Computed values

Cd2Zn3S3Se2 (R3m), uniaxial ε_[0001] = +3%, ε⊥ = 0
functional: AM05+U
computed energy gap: 1.2 eV

ScIn2AlO6 (R3), +1% uniaxial strain along [1-100]
functional: PBEsol
computed energy gap: 2.5 eV

W2C (P-31m), under biaxial strain of +3% in the (0001) plane
functional: LDA
computed energy gap: 0.0 eV
experiment: unstrained W2C (hexagonal): band gap 0 eV (a metal, no gap)

zinc-blende BP (F-43m)
functional: GW (G0W0 from PBE)
computed energy gap: 1.9 eV
experiment: band gap 2.0 eV (300 K)

CdSnSSe (R3m), at the lattice parameters of PbSnSSe
functional: TASK
computed energy gap: 1.1 eV

Ag7CuNi4Sn4 (Pm), under biaxial strain of +2% in the (010) plane, other dimensions fixed
functional: LDA
computed energy gap: 0.0 eV

bulk Janus 3R-MoSSe, +2% [11-20] uniaxial strain
functional: GW (G0W0 from PBE)
computed energy gap: 1.0 eV
experiment: MoSSe (P3m1): band gap 1.96 eV (film, 1 layer, 13 K, scanning tunnelling spectroscopy)

InGaAlP3 (Cm), ordering with Cm symmetry, 71% of pairs unlike
functional: HSE06@PBE
computed energy gap: 2.2 eV

ZrCo6Ge3Si3 (P-6m2), under biaxial strain of +2% in the (0001) plane
functional: r2SCAN
computed energy gap: 0.0 eV

α-GeSe
functional: LDA (VWN)
computed energy gap: 0.5 eV
experiment: band gap 1.0 eV (single crystal, optical absorption)

KInS2 (R-3m), under biaxial strain of +1.5% in the (0001) plane
functional: PBEsol
computed energy gap: 1.8 eV

La2CuTiSe6 (Fm-3m)
functional: RPBE
computed energy gap: 0.0 eV